We ran AFQMC on the volume (with the RPA's size correction) on thortveitite (scandium disilicate) and found that its V_0 (AFQMC) is 11.48 Å³/atom, its relative AFQMC correction to the equilibrium volume is -0.2 % and its B_0 (AFQMC) is 173 GPa. When it is measured, the volume is 11.47 Å³/atom (diffraction).
We ran HSE06 on La2CeTh4O13 (space group P1) and found that its calculated direct band gap is 3.94 eV.
We ran r2SCAN on VNbO5 (space group P4/n) and found that its compression modulus is 42 GPa.
We ran r2SCAN on the (201) surface of PtPdMn2 (space group Cmmm) and found that its γ_surf is 1.91 J/m².